Simulation summary

PET-MAD-S 1.6 (machine-learned potential) predicts that orthorhombic SnCu2Ag (space group Amm2) (-1.5% biaxial strain in the (100) plane) has an E_strain of 3.120 meV atom⁻¹ and a direction-averaged in-plane stress σip (positive for tension) of -2.111 GPa.
PET-MAD-S 1.6 (machine-learned potential) predicts that orthorhombic FeSb2S4 (space group Pnma) (at 3 GPa) has a volume per atom of 19.2 Å^3/atom. When FeSb2S4 (Pnma) at ambient pressure is measured, the volume is 21.77 Å³/atom (diffraction).
PBE predicts that Ga3AlN4 (space group P3m1) has a volume per atom of 11.8 Å^3/atom.
PBEsol gives cubic lanthanum dititanate (La2Ti2O7) (space group Fd-3m) (on the lattice of La2Zr2O7) (remark: doubtful) a mh* (harmonic average over directions) of 0.671 m0.
PBE gives rock-salt SnSe (space group Fm-3m) a polycrystalline shear modulus in the Voigt-Reuss-Hill approximation of 29.89 GPa, an E_VRH of 74.47 GPa, a C11 of 125.7 GPa, a C12 of 10.46 GPa, a C44 of 18.64 GPa and a VRH Poisson's ratio of 0.246. Measurements on SnSe (Pnma) find a shear modulus of 9.7 GPa (ultrasonic pulse echo) and a Young's modulus of 26.4 GPa (ultrasonic pulse echo). Measurements on SnSe (α, Pnma) find a Poisson's ratio of 0.22.
PBEsol predicts that PbZn5S6 (space group P3m1) has a volume per atom of 21.1 Å^3/atom.
PBE gives trigonal SnMnBa2O6 (space group P-3m1) (remark: doubtful) an electron band mass of 1.72 m0.
PBEsol gives cubic nickel cobalt sulfide (NiCo2S4) (space group Fd-3m) a mean density of states in a window of roughly ±0.4 eV centred on EF of 0.515 states/eV per atom.
r2SCAN+D4 predicts that rhombohedral Ag3AsSe3 (space group R3c) (-2% biaxial strain in the (0001) plane) has a mh* (harmonic average over directions) of 0.501 m0.
LDA gives IrAl2 (space group Fm-3m) (remark: without LO-TO splitting) a highest optical phonon frequency at Γ of 330 1/cm.
AM05 gives hexagonal Mg7Li (space group P-6m2) (+1% biaxial strain in the (0001) plane) a volume per atom of 22.4 Å^3/atom.
LDA gives fluorite-type cobalt disilicide (space group Fm-3m) (-1.6% biaxial strain in the (110) plane) a mean density of states in a window of roughly ±0.2 eV centred on EF of 0.328 states/eV per atom, an average Fermi velocity of 7.635 10⁵ m/s, an E_strain of 7.426 meV atom⁻¹ and a direction-averaged in-plane stress σip (positive for tension) of -6.135 GPa.
GFN1-xTB (tight binding) predicts that orthorhombic Pb4SSe2Te (space group Pmm2) has a polycrystalline shear modulus in the Voigt-Reuss-Hill approximation of 21.99 GPa, an E_VRH of 58.33 GPa, a VRH Poisson's ratio of 0.326, an isotropic aggregate VP of 3.127 km/s, an aggregate shear-wave velocity VS of 1.588 km/s and a θD from the mean sound velocity of 176.0 K.
PBEsol predicts that orthorhombic PtMoWSi3 (space group Amm2) (on the lattice of WMoGeSi3) has a mean density of states in a window of roughly ±0.2 eV centred on EF of 0.711 states/eV per atom.
PBE+U gives monoclinic Ag3Fe4MgO8 (space group C2/m) a lattice parameter a of 10.83 Å, a unit-cell edge length b of 6.210 Å, a unit cell dimension c of 6.660 Å and a β (conventional cell) of 124.5 deg.
PBEsol predicts that Ba2GaTaO6 (space group P4/mmm) (remark: without LO-TO splitting) has a highest optical phonon frequency at Γ of 707 1/cm.
LDA predicts that monoclinic HfSnS2Se2 (space group P2/m) (remark: without LO-TO splitting) has a highest optical phonon frequency at Γ of 309 1/cm.
PBEsol gives gamma-Ta2Ba4O9 (space group P63/m) (+2.4% biaxial strain in the (0001) plane) an E_strain of 9.015 meV atom⁻¹ and a direction-averaged in-plane stress σip (positive for tension) of 3.417 GPa.
PBEsol predicts that hexagonal InV2C (space group P63/mmc) (+3% biaxial strain in the (0001) plane) has a mean density of states in a window of roughly ±0.2 eV centred on EF of 0.783 states/eV per atom, an E_strain of 20.56 meV atom⁻¹ and a direction-averaged in-plane stress σip (positive for tension) of 6.870 GPa.
PW91 gives ideal β-cristobalite silica (+1% biaxial strain in the (110) plane) an E_strain of 2.607 meV atom⁻¹ and a direction-averaged in-plane stress σip (positive for tension) of 2.364 GPa.
PBE predicts that Al3B2P2As3 (space group R3m) (-3% biaxial strain in the (11-20) plane, other dimensions held) has a mh* (harmonic average over directions) of 0.322 m0, an E_strain of 25.76 meV atom⁻¹ and a direction-averaged in-plane stress σip (positive for tension) of -7.814 GPa.
B3LYP gives trigonal Cd2AsCl (space group P3m1) (+1% biaxial strain in the (0001) plane) a calculated energy gap of 0.00 eV.
PBEsol predicts that orthorhombic WHf3Si8 (space group Amm2) (on the lattice of Ti3WSi8) has a mean density of states in a window of roughly ±0.4 eV centred on EF of 0.355 states/eV per atom.
HSE06 predicts that Cd2SnO4 (space group Fd-3m) has a calculated energy gap of 1.62 eV.
PBE+U gives Gd2FeGa7 (space group P4mm) a magnetic moment per atom of 1.28 μ_B/atom.
LDA gives MnCuP (space group Pnma) a magnetic moment per atom of 0.37 μ_B/atom.
PET-OMAD-S (machine-learned potential) predicts that orthorhombic AgMo (space group Cmmm) has a polycrystalline shear modulus in the Voigt-Reuss-Hill approximation of 59.10 GPa, an E_VRH of 161.0 GPa, a VRH Poisson's ratio of 0.362, an isotropic aggregate VP of 5.037 km/s, an aggregate shear-wave velocity VS of 2.344 km/s and a θD from the mean sound velocity of 313.6 K.
PBE+D3 gives hexagonal lithium phosphide (space group P63/mmc) (+3% biaxial strain in the (0001) plane, other dimensions held) (remark: without LO-TO splitting) a highest optical phonon frequency at Γ of 503 1/cm.
PBE gives rhombohedral In2CTe (space group R3m) (+2% biaxial strain in the (0001) plane) an E_strain of 6.989 meV atom⁻¹ and a direction-averaged in-plane stress σip (positive for tension) of 2.144 GPa.
r2SCAN predicts that HoAuSn (space group F-43m) (+3% biaxial strain in the (001) plane) has a mean density of states in a window of roughly ±0.2 eV centred on EF of 1.718 states/eV per atom, an average Fermi velocity of 1.072 10⁵ m/s, a spin polarisation near the Fermi level of -84.72 % and a maximum site-projected spin moment of 3.592 μ_B.
PBE predicts that orthorhombic IrMoSiGe (space group Pmm2) (at 6 GPa) has a volume per atom of 13.9 Å^3/atom.
HSEsol gives orthorhombic AlB2Sb3 (space group Amm2) a calculated energy gap of 0.66 eV.